DFT results

| compound | space group | system | observed | theory | remark | result |
|---|---|---|---|---|---|---|
| monoclinic LaTaN2O | P2_1/m | - | - | PBEsol | - | minimum optical phonon frequency ω_min at the Γ point (imaginary modes negative) 51.90 1/cm |
| WMo2VSe8 | Pmm2 | neutral W-on-Se antisite (next to 2 Mo and 1 V), 24-atom cell, from the pure elements | - | r2SCAN+rVV10 | - | E_f 4.3 eV |
| rhombohedral Ca4N2ClI | R-3m | C on the N site, substituted fraction x = 1/8 | - | r2SCAN+D3(BJ) | - | substitution energy 4.1 eV |
| orthorhombic Mg2La3Pt2AuIn | Amm2 | - | - | MACE-MPA-0 (machine-learned potential) | - | G_VRH 27.85 GPa; Young's modulus (Voigt–Reuss–Hill average) 73.51 GPa; ν_VRH 0.320; polycrystalline longitudinal elastic wave velocity vl 3.442 km/s; transverse sound velocity vt of the polycrystalline aggregate 1.772 km/s; Debye temperature derived from elastic moduli 204.0 K |
| trigonal Ta7NbN4 | P3m1 | neutral Nb vacancy, periodic cell with 48 atoms | - | BEEF-vdW | - | density of electronic states g(E) within roughly 0.4 eV on either side of the Fermi level 0.441 states/eV per atom |
| tetragonal Hf2Si | I4/mcm | Pb on the Si site, substituted fraction x = 1/8 | - | HSE06 | - | density of electronic states g(E) within roughly 0.4 eV on either side of the Fermi level 0.304 states/eV per atom |
| triclinic Al4B2N2AsP3 | P1 | - | - | r2SCAN | doubtful | CBM effective mass 0.39 m_0 |
| CaAl2O4 | P21/m | - | - | GW (G0W0@HSE06) | - | theoretical maximum bandgap in the neighbourhood of the Fermi energy 8.060 eV; theoretical energy gap between occupied and unoccupied states 8.060 eV |
| tetragonal LaLuCu2O2Se2 | P4mm | F on the O site, substituted fraction x = 1/8 | - | PBEsol | - | substitution energy 0.9 eV |
| orthorhombic AgSe2TaO7 | Cmcm | - | volume = 13.96 Å³/atom (293 K, diffraction) | MACE-MPA-0+D3(BJ) (machine-learned potential) | - | average volume per atom 14 Å³/atom |
| monoclinic Zr4AsS5 | C2/m | - | - | LDA | - | density of electronic states g(E) within roughly 0.4 eV on either side of the Fermi level 0.435 states/eV per atom |
| Cu2CdSiS4 | Pmn21 | - | band gap = 2.45 eV (orthorhombic) | HSE06 | - | theoretical VBM–CBM gap 2.4 eV |
| (10-10)-oriented trigonal Ti3IrCo2 surface | P-3m1 | 11.0 Å thick film | - | BEEF-vdW | - | work function Φ 4.2 eV |
| orthorhombic YZrCoNiAl | Pmm2 | - | - | MACE-MPA-0 (machine-learned potential) | - | enthalpy of formation -0.5 eV/atom |
| (10-10)-oriented NiAs-type NbS surface | - | 14.1 Å thick film | - | HSE12s | - | theoretical VBM–CBM gap 0.0 eV |
| tetragonal BaCuAsS4 | I-4 | Se on the S site, 3.12% Se doping | - | r2SCAN | - | lattice parameter a 6.894 Å; cell length c 8.001 Å; mean dopant-site bond length (CN = 2) 2.379 Å; atomic volume change ΔΩ/Ω0 0.452 % |